Computed values

DFT (r2SCAN) predicts that Si3N4 (space group P2/m) has a formation energy of -1.2 eV/atom. In the lab, Si3N4 (phase not stated) shows a formation enthalpy of -787.8 kJ/mol (298.15 K).

DFT (r2SCAN) gives KLiSi2O5 (space group No. 4) a volume of 14 Å³/atom. In the lab, it shows a volume of 12.99 Å³/atom (150 K, diffraction).

hybrid DFT (HSE06) predicts that Na2Hg3O4 (space group No. 12) has a calculated least direct gap of 3.14 eV.

r2SCAN+U predicts that BaPaUO6 (space group No. 19) has a largest atomic moment of 0.91 μB, a magnetisation of 0.00 T and a lead of parallel spins over the best other order of -2 meV per magnetic atom.

r2SCAN+rVV10 gives Li4AgF5 (space group No. 166) a volume of 9 Å³/atom.

rev-vdW-DF2 gives MgGe5As2 (space group No. 115) a density of 4.57 g/cm³, an energy above competing phases of 43 meV/atom and a states at Fermi level of 0.09 per eV per atom.

DFT-PBE gives Li3Y3FeSb2 (space group No. 189) a formation energy of -0.5 eV/atom.

DFT (r2SCAN) gives RbO3 (space group No. 4) (species: O2, start: crystal) a mass that the first step gives off as O2 of 12.0 %.